compound; space group; case; expt.; method; result
MgPdPt3In3; R-3m; wavelength: 633, thickness: 10; -; PBEsol; "least plasma energy over polarisations 6.69 eV; ratio of the second-greatest to the greatest of the three principal plasma energies 0.95; reflectance at 633 nm 47 %; plasmonic quality −ε1/ε2 at 633 nm 0.26; lightness L* 76; redness a* -4"
CaZrH4; P4/mmm; -; -; r2SCAN; calculated band gap 0.00 eV
Hg6(PF6)Te4F3; R3; gap: HSE06, wavelength: 589, thickness: 500; -; r2SCAN with spin-orbit coupling, by independent particles and with the shift to HSE06's gap, where absorption reaches 1 per μm; photon energy at which absorption reaches 1 per μm with spin-orbit coupling 3.68 eV
CsSi4(SeH)3Se7; R3; -; -; r2SCAN; formation energy -0.52 eV per atom
NiSe6Br2; P-1; -; -; HSE06; calculated least direct gap 1.78 eV
Ca2MnAs2; Cmc2_1; -; -; r2SCAN; net magnetic moment 0.00 μB per atom
Li5Pd4; P-3m1; -; -; r2SCAN; formation energy -0.37 eV per atom
RbBaCoF6; F-43m; -; -; r2SCAN+U; volume 15.0 Å³ per atom
TiMoB4; Pmmm; -; -; r2SCAN; net magnetic moment 0.00 μB per atom
AlB2-type ScB2; P6/mmm; -; -; PBEsol; rise of pressure for each kelvin at fixed volume and 300 K by PBEsol 3.41 MPa/K
Cs2Pd3Si3; P-62m; -; -; PBEsol; "density 5.06 g/cm³; states at Fermi level 0.57 per eV per atom"
La2Sb; I4/mmm; -; volume = 32.32 Å³/atom (diffraction); r2SCAN+rVV10; volume 32.5 Å³ per atom